Cl1 Cs1 H1 Rb1 (R3m) | PET-MAD-S 1.6 (machine-learned potential) | volume per atom 35 Å^3/atom
Ba1 O3 Zr1 (R-3c) | LDA | volume per atom 14 Å^3/atom [measured: Ba1 O3 Zr1 (Pm-3m): volume = 14.73 Å³/atom (diffraction)]